- Sn2Cd3TeI4Br4 [P-3m1, trigonal]: G0W0 from r²SCAN (with r²SCAN's spin-orbit coupling added) computed least direct gap by G0W0 with spin-orbit coupling 2.11 eV, computed excess of the least direct gap over the band gap by G0W0 with spin-orbit coupling 0.02 eV
- As2Te2Se [R-3m]: r²SCAN, over all directions electron effective mass 0.13 electron masses
- Ir4ScLu15Ba15O45 [P1, triclinic]: HSE06 hybrid DFT computed band gap 3.11 eV
- Ag2HgGeSeS3 [Cm], (110) surface: r2SCAN meta-GGA surface energy 0.30 J/m²
- Zr2NaN3 [C2/m, monoclinic]: r2SCAN meta-GGA density 5.53 g/cm³, energy above competing phases 44 meV/atom, cohesive energy 6.02 eV/atom
- CuKO [Ibca, orthorhombic]: HSE06 hybrid DFT volume 19.9 Å³ per atom; vs experimental value: CuKO (I-4m2): volume 19.82 Å³/atom (diffraction)
- HfZnCa2O5 [Pnma, orthorhombic]: r2SCAN meta-GGA magnetic moment 0.00 μB per atom
- Mg3(SO4)2(SeO4) [I41/amd]: r2SCAN meta-GGA density 3.54 g/cm³, energy above competing phases 83 meV/atom, cohesive energy 4.50 eV/atom